Simulation summary

RbTaSI₄ (C2) / HSE06+D3 / theoretical electronic band gap 2.31 eV
Sn₂TiS₂Se₄ (P-3m1), (0001) plane strained biaxially by +1.5% / CAM-B3LYP / theoretical electronic band gap 3.34 eV
YZrPb (P4/nmm) / GAM / theoretical electronic band gap 0.00 eV
LuInV₂O₈ (I-4) / r²SCAN-L / theoretical electronic band gap 2.11 eV
BeCd2Hg2Se5 (I-4m2) / SCAN0 / theoretical electronic band gap 1.61 eV
VNi₆Bi (P4/mmm) / DFT-LDA / theoretical electronic band gap 0.00 eV
MgZn₂N₂ (P-3m1), under biaxial strain of +2% in the (0001) plane, other dimensions fixed / HSE06 hybrid DFT / theoretical electronic band gap 1.33 eV
Na₄RaP₂ (R-3m), -3% uniaxial strain parallel to [1-100] / PBEsol+SOC / theoretical electronic band gap 0.58 eV
InAlGa₂P₂Bi₂ (Amm2) / HSE06 hybrid DFT / theoretical electronic band gap 0.00 eV
Be₂Hg₂STe₃ (Pmm2), (001) plane strained biaxially by -1% / HSE06 hybrid DFT / theoretical electronic band gap 0.92 eV
SrSiTeO6 (P-6c2), on the lattice of BaSiTeO6 / HSE06 hybrid DFT / theoretical electronic band gap 5.07 eV
Ba₃B₂Sn₃O₁₂ (P-62m) / WC / theoretical electronic band gap 2.57 eV
CsKCd₂SPo₂ (Cm), (001) plane strained biaxially by +1.2% / r²SCANh / theoretical electronic band gap 1.88 eV
ordered Zr₀.₅Ti₀.₅Te₂ (C2/m), +1.2% uniaxial strain parallel to [100] / mBEEF / theoretical electronic band gap 0.00 eV
Mo₂SiP (P4mm) / HSE06 hybrid DFT / theoretical electronic band gap 0.00 eV
Rb₃NbO₄ (I4/mmm) / optB88-vdW / theoretical electronic band gap 0.16 eV
PtN₂O₂ (R-3m), (0001) plane strained biaxially by +4.5% / PBEsol0 / theoretical electronic band gap 3.41 eV
Mn2Ge (P63/mmc), +3% shear strain between [0001] and [11-20] / HISS / theoretical electronic band gap 0.00 eV
SrOs₂O₆ (P-31m), (0001) plane strained biaxially by +1.5% / HSE06 hybrid DFT / theoretical electronic band gap 0.00 eV
ordered Ge₀.₂₅Si₀.₇₅ (R-3), +1% uniaxial deformation along [0001], cell otherwise fixed / HSE06 hybrid DFT (remark: doubtful) / theoretical electronic band gap 0.24 eV
ordered ZnSe₀.₈Te₀.₂ (I-4m2), (100) plane strained biaxially by +2% / HSEsol / theoretical electronic band gap 1.72 eV
Hf₂SnS₂Se₄ (P3m1), -1% uniaxial strain parallel to [11-20] / GLLB-SC / theoretical electronic band gap 0.88 eV
Fr₂RhF₅ (P4/mmm) / rMS-RPBEl / theoretical electronic band gap 0.59 eV
AsTeCl (P6₃mc), using the AsSeCl cell parameters / rev-vdW-DF2 / theoretical electronic band gap 0.76 eV
Sr₂CuZn (Amm2), using the Sr₂IrZn cell parameters / HISS+SOC / theoretical electronic band gap 0.00 eV
Ga5P3As2 (Cm), at 3 GPa / HSE06 hybrid DFT / theoretical electronic band gap 2.04 eV [observed: GaAs0.4P0.6 (alloy, F-43m) at ambient pressure: band gap = 2.1 eV (300 K)]
elpasolite Cs2KScCl6 (Fm-3m) / RS-DDH / theoretical electronic band gap 7.50 eV
CSi₄ (Imma) / HSE06 hybrid DFT / theoretical electronic band gap 0.00 eV [observed: Si0.8C0.2 (alloy, amorphous): band gap = 2.0 eV (film, plasma-deposited from SiH4 and C2H4)]
Mn₃AgAs (P-4m2) / HSE06 hybrid DFT (remark: doubtful: it relaxed to a cell whose proportions differ from the given one's by over 8%) / theoretical electronic band gap 0.00 eV
La₂Pd₂GeAs (P-6m2) / AM05 / theoretical electronic band gap 0.00 eV
YGaTe3 (Cmc21) / HSE06+D3(BJ) / theoretical electronic band gap 0.98 eV
SrCu₂O₂ (I4₁/amd), +2% uniaxial strain parallel to [001] / DFT (PBEsol) / theoretical electronic band gap 1.68 eV [observed: SrCu2O2 (I41/amd): band gap = 3.2 eV (p-type)]